1. MgO6Zn5 (#164), +1% uniaxial strain parallel to [0001]: B3LYP computed bandgap energy 3.47 eV
2. O2SSiZn (#26), 4 GPa: HISS computed bandgap energy 3.34 eV
3. La2SbSe (R-3m): HSE06 computed bandgap energy 0.00 eV
4. chalcopyrite-type P2SiZn: HSE03 computed bandgap energy 1.84 eV; vs experimental value: band gap = 2.1 eV (chalcopyrite, earlier experiments on single crystals)
5. NbO7Sn2Ta (#8), +3% [001] uniaxial strain, lateral dimensions fixed: HSE06 computed bandgap energy 2.78 eV
6. GePd5 (#155): HSE06 computed bandgap energy 0.00 eV
7. MgTl2SiSe4 (I-42m), +1% biaxial strain in the (001) plane: HSE06 computed bandgap energy 1.22 eV
8. CuNi7 (#225), using the Ni7Ag cell parameters: PBEsol+SOC computed bandgap energy 0.00 eV
9. Ge5S4Se2Sn (#164): HISS computed bandgap energy 0.27 eV
10. Al3Ir2Pd (#123), using the Ir2PdGa3 cell parameters: r²SCAN+SOC computed bandgap energy 0.00 eV
11. Pt5Sn (#2): HSEsol computed bandgap energy 0.00 eV
12. AgAl3As2Se2 (#115): N12-SX computed bandgap energy 2.20 eV
13. Al2CaTe4 (#125), +1% biaxial strain parallel to (001), zero out-of-plane strain: ωB97X computed bandgap energy 6.13 eV
14. In2S2Se (#44): HSE06 computed bandgap energy 1.21 eV
15. Mo4O16PbSn3 (#146): HSE06 computed bandgap energy 4.35 eV
16. LaMgY (#107): HSE12 computed bandgap energy 0.00 eV